GeSi7 (P3m1) / PBEsol / Debye temperature from elastic constants: 562.0 K
cesium auride (CsAu) (Pm3̄m), +0.8% biaxial strain parallel to (110) / PBEsol / average volume per atom: 36.1 Å³/atom [experiment: unstrained CsAu (Pm-3m): volume = 38.60 Å³/atom (293 K, diffraction)]